Calculated properties

At the DFT (PBE) level, CdGeN2 (space group R3m, rhombohedral) shows a calculated electronic band gap of 0.0 eV.
At the WC level, ZrHfO4 (space group Pban, orthorhombic) shows a calculated electronic band gap of 4.2 eV.
According to PW91, Cr2PAs (space group Pmn21) has a calculated electronic band gap of 0.0 eV.
At the DFT-LDA level, a sheet of Hf3Se2S3Te shows a calculated electronic band gap of 0.7 eV.
According to DFT (PBE), the LiNbO3-type ZnGeO3 (11-20) surface (space group R3c, rhombohedral) (10.2 Å thick layer) has a calculated electronic band gap of 1.2 eV.
As measured, InSe (γ, R3m) has a band gap of 1.25 eV (single crystal, 298 K, PL peak energy, exfoliated multilayer flake about 20 nm thick, photoluminescence). According to LDA (VWN), InSe (space group P-1, triclinic) has a calculated electronic band gap of 0.8 eV.
Measurements on TeO2 (P43212) find an optical gap of 3.75 eV (α). According to PBE+D3(BJ), TeO2 (space group P4_32_12, tetragonal) has a calculated electronic band gap of 2.4 eV.
According to PBE0@PBE, Cd2TeS (space group Cm) has a calculated electronic band gap of 2.3 eV.
According to HSE06@PBE, the Cd2MgPAs (11-20) surface (space group P3m1, trigonal) (4.2 Å thick layer) has a calculated electronic band gap of 1.5 eV.
At the DFT (PBEsol) level, Ti2GeSi3 (space group C2221) shows a calculated electronic band gap of 0.0 eV.
According to r2SCAN meta-GGA, the GeSiO4 (010) surface (space group Cmmm, orthorhombic) (12.3 Å thick layer) has a calculated electronic band gap of 3.0 eV.
According to DFT (PBEsol), a sheet of TaNb3S8 has a calculated electronic band gap of 0.0 eV.
When bulk Sb2SeTe2 (R-3m) is measured, the band gap is 0.34 eV (296 K, optical transmission). According to LDA (VWN), an ultrathin sheet of tetradymite-type Sb2SeTe2 (space group R-3m, rhombohedral) (2-layer stack) has a calculated electronic band gap of 0.3 eV.
At the HSE06 hybrid DFT level, an ultrathin sheet of GeSb2Se4 (space group R3m, rhombohedral) (layer count 1) shows a calculated electronic band gap of 0.3 eV.
When YOF (R-3m) is measured, the band gap is 7.2 eV (powder). According to r2SCAN meta-GGA, tetragonal YOF (space group P4/nmm) has a calculated electronic band gap of 5.6 eV.
According to DFT-LDA, W2CoB2 (space group Immm) has a calculated electronic band gap of 0.0 eV.
Experimentally, BP (zinc blende, F-43m) has a band gap of 2.0 eV. According to PBE+D4, wurtzite BP has a calculated electronic band gap of 1.1 eV.
According to DFT (PBEsol), NbTaY2O8 (space group C2, monoclinic) has a calculated electronic band gap of 3.6 eV.
According to HSEsol, SnSi2Ge3 (space group Imm2, orthorhombic) has a calculated electronic band gap of 0.8 eV.
At the WC level, the NiRuHf2 (110) surface (space group P4/mmm, tetragonal) (4.5 Å thick layer) shows a calculated electronic band gap of 0.0 eV.
According to HSE06 hybrid DFT, Al3PAs2 (space group I-4m2, tetragonal) has a calculated electronic band gap of 2.1 eV.
According to DFT (PBEsol), the (11-20) surface of HgZnBiBr (space group P3m1) (7.0 Å film) has a calculated electronic band gap of 0.7 eV.
At the DFT (PBEsol) level, the In2Cu2AuNi (11-20) surface (space group P3m1, trigonal) (4.4 Å thick layer) shows a calculated electronic band gap of 0.0 eV.
When SnSe (alpha phase monolayer, staggered black-phosphorus type, Pnma) is measured, the band gap is 2.12 eV (monolayer, film, 4.2 K, scanning tunneling spectroscopy). According to HSE06@PBE, a sheet of alpha-SnSe (space group Pnma) (2 layers) (remark: doubtful) has a calculated electronic band gap of 1.2 eV.